First-principles data

antifluorite rubidium telluride (space group Fm$\bar{3}$m); PBE0@PBE; calculated widest gap near the Fermi level 3.365 eV; calculated gap between filled and empty levels 3.365 eV; vs observed: Rb2Te (phase not stated): band gap 3.3 eV
PdAu2Ag (space group P2/m); PBE; density of states within about 0.4 eV of the Fermi level 0.336 states/eV per atom
monoclinic InGa$_{5}$P$_{3}$Sb$_{2}$As (space group Pm); HSE06@PBE; calculated band gap 0.98 eV
cubic Na$_{2}$HgSn (space group F$\bar{4}$3m), aluminum-on-mercury substitution (AlHg), 1 in every 8 substituted; PBEsol; lattice constant a 7.203 Å; mean distance from the doped site to its 8 nearest neighbours 3.090 Å; change in volume per atom -0.022 %
tetragonal MoCo (space group P4/mmm); PBEsol; lattice constant a 2.615 Å; lattice constant c 3.656 Å; density 10.29 g/cm³; mean distance to the nearest neighbour 2.600 Å; shortest distance between two atoms 2.600 Å
rhombohedral tungsten disulfide, two-dimensional structure, 3-layer-thick film; LDA (remark: doubtful); ionization energy 5.23 eV; vs observed: WS2 (R3m): ionisation energy 5.74 eV (film, 1 layer)
trigonal CaMg$_{2}$As$_{2}$ (space group P$\bar{3}$m1), neutral calcium on the magnesium site (CaMg), 30-atom supercell, referenced to the pure elements; PBE; defect formation energy -0.20 eV
tetragonal TiWRu$_{2}$(110) surface (space group P4/mmm), 6.3 Å thick film; r2SCAN; work function 4.59 eV
tetragonal SrPd$_{2}$Ge$_{2}$ (space group I4/mmm); PBE; density of states within about 0.2 eV of the Fermi level 0.554 states/eV per atom
rhombohedral boron suboxide (space group R$\bar{3}$m); HSE06; calculated band gap 2.80 eV
tetragonal ordered Sc$_{0.5}$Al$_{0.5}$N(110) surface (space group P4/mmm), 8.6 Å thick film; r2SCAN; electron affinity 1.89 eV
Sc2CS (space group R3m), neutral Sc vacancy (13-fold site), 28-atom cell; PBEsol; largest shift of a host atom 0.488 Å